Calculated properties

WPt4 (space group I4/m, No. 87), (110) surface plane, 4.4 Å thick film
functional: HSE
work function Φ: 5.4 eV

Sr2Ta2O7 (space group C2/m, No. 12), O-site N (3-fold site), substituted fraction x = 1/21
functional: HSE
calculated largest energy gap near the Fermi level: 2.525 eV
calculated HOMO-LUMO gap: 2.369 eV
cell spin magnetic moment: 1 μB
maximum spin magnetic moment on a single atom: 0.669 μB
lab value: undoped Sr2Ta2O7 (Cmcm): band gap 4.6 eV

Ti6InBi (space group Amm2, No. 38), neutral Ti vacancy (site 2 of 4), 32-atom simulation cell, with respect to the elemental phases
functional: PET-OMAD-S (machine-learned potential)
defect formation enthalpy ΔH_f: 1.6 eV

Pb2TiNbO6 (space group P4/mmm, No. 123), Pb-site Sb, substituted fraction x = 1/8
functional: HSE12
DOS near E_F (about ±0.4 eV): 0.264 states/eV per atom

ScZrIrAg (space group F-43m), (110) surface, 4.7 Å film
functional: SG4
work function Φ: 3.6 eV

MoReS2Te2 (space group P3m1), Bi substituting for Re (site 1 of 2), 1 in 6
functional: LDA
remark: doubtful: it includes the strain energy of another functional's geometry
substitution energy E_sub: 1.6 eV

WMn2Si (space group Fm-3m, No. 225), (110) surface plane, 6.1 Å thick film
functional: GGA-PBEsol
work function Φ: 4.8 eV

HfTi4MoN6 (space group C2/m, No. 12), (100) surface plane, 9.1 Å thick film
functional: HSE
work function Φ: 3.4 eV

RuPt (space group R-3m, No. 166), (10-11) surface plane, 9.3 Å thick film
functional: r²SCAN
surface energy per unit area: 2.4 J/m²

Y2Pd5Ag (space group I4/mmm, No. 139), neutral Y antisite on the Pd site (next to 8 Pd and 4 Y), supercell size: 32 atoms
functional: r²SCAN
avg. 1NN radial relaxation around the defect (+ outward, − inward): 0.087 angstrom
largest host-atom relaxation distance: 0.204 angstrom

Z phase (NbCrN), Cr-site W, substituted fraction x = 1/8
functional: r²SCAN
DOS near E_F (about ±0.4 eV): 0.359 states/eV per atom

Ca2ZrPd9 (space group P4/mmm, No. 123), neutral Ca vacancy, 24-atom simulation cell, with respect to the elemental phases
functional: OFR2
remark: doubtful: it includes the strain energy of another functional's geometry
defect formation enthalpy ΔH_f: 3.9 eV

Ti2NiAs (space group P2_1/m, No. 11), (010) surface plane, 3.6 Å thick film
functional: LDA
remark: doubtful: it includes the strain energy of another functional's geometry
surface energy per unit area: 2.3 J/m²

TaNb10 (space group C2/m, No. 12), (110) surface plane, 9.6 Å thick film
functional: r²SCAN+SOC
DOS near E_F (about ±0.2 eV): 1.016 states/eV per atom

RbK2P (space group Fm-3m, No. 225), (110) surface plane, 16.8 Å thick film
functional: r²SCAN
ionization potential: 2.5 eV

Ba2Ca2PBiO (space group I4mm), neutral Ba vacancy (14-fold site), 35-atom cell
functional: GGA-PBEsol
remark: doubtful: the moment doesn't fit the electron count, so bands are partly filled on this k-mesh
cell spin magnetic moment: 0.522 μB
maximum spin magnetic moment on a single atom: 0.101 μB

Hf2TaSe4Te2 (space group P3m1), neutral Ta vacancy, 36-atom cell, from the pure elements
functional: optB88-vdW
remark: doubtful: it includes the strain energy of another functional's geometry
defect formation enthalpy ΔH_f: 1.7 eV

Cs2Mo3As3 (space group P-6m2, No. 187), As-site Pb (site 2 of 2), substituted fraction x = 1/12
functional: HSE12s
DOS near E_F (about ±0.4 eV): 0.370 states/eV per atom

Ga6P5Sb (space group P3m1), neutral Sb vacancy, 48-atom cell, from the pure elements
functional: HSE
remark: doubtful: it includes the strain energy of another functional's geometry
defect formation enthalpy ΔH_f: 1.7 eV

Ti3TaC2N2 (space group R-3m, No. 166)
functional: HSE
calculated energy band gap: 0.0 eV

IrCu (space group C2/m), (100) surface, 17.1 Å film
functional: MS-B86bl
work function Φ: 5.1 eV

Cs2PaF7 (space group C2/c, No. 15)
functional: r²SCAN+SOC
remark: doubtful: it includes the strain energy of another functional's geometry
formation energy from the elements: -3.8 eV atom⁻¹

MoGe5N8 (space group Pm), middle pair
functional: HISS
remark: doubtful
calculated largest energy gap near the Fermi level: 1.089 eV

Ta5W6Mo (space group Immm, No. 71), neutral W vacancy (next to 2 Mo and 6 Ta), supercell size: 24 atoms
functional: optPBE-vdW
DOS near E_F (about ±0.4 eV): 0.754 states/eV per atom

InGa6P2As5 (space group Cm, No. 8)
functional: HSE
calculated largest energy gap near the Fermi level: 1.490 eV
calculated HOMO-LUMO gap: 1.490 eV

Ba2Pt4NiGe3 (space group P-4m2, No. 115), neutral Ge vacancy (4-fold site), supercell size: 30 atoms
functional: r²SCAN
DOS near E_F (about ±0.4 eV): 0.656 states/eV per atom

Ca2GaBi4 (space group I4/mmm, No. 139), neutral Ga vacancy, supercell size: 28 atoms
functional: HSE
remark: doubtful
DOS near E_F (about ±0.4 eV): 0.390 states/eV per atom

Ca3Cu7Zn2 (space group R-3m, No. 166)
functional: r²SCAN
volume: 16 A^3/atom

Co4PtNi (space group Pmm2, No. 25)
functional: GGA-PBEsol
a-axis length: 2.554 angstrom
lattice parameter b: 3.484 angstrom
c-axis length: 7.624 angstrom

Bi2Te2Se (space group P21/m), (010) surface, 10.8 Å film
functional: HSE
remark: doubtful: the cell's symmetry or starting geometry may have kept it from a lower structure
surface energy per unit area: 0.2 J/m²

Ti2Rh3 (space group I4/mmm, No. 139), (001) surface plane, 14.9 Å thick film
functional: LDA
work function Φ: 4.7 eV

Nb5VW4 (space group P4/mmm, No. 123), (110) surface plane, 9.0 Å thick film
functional: HSE12
calculated energy band gap: 0.0 eV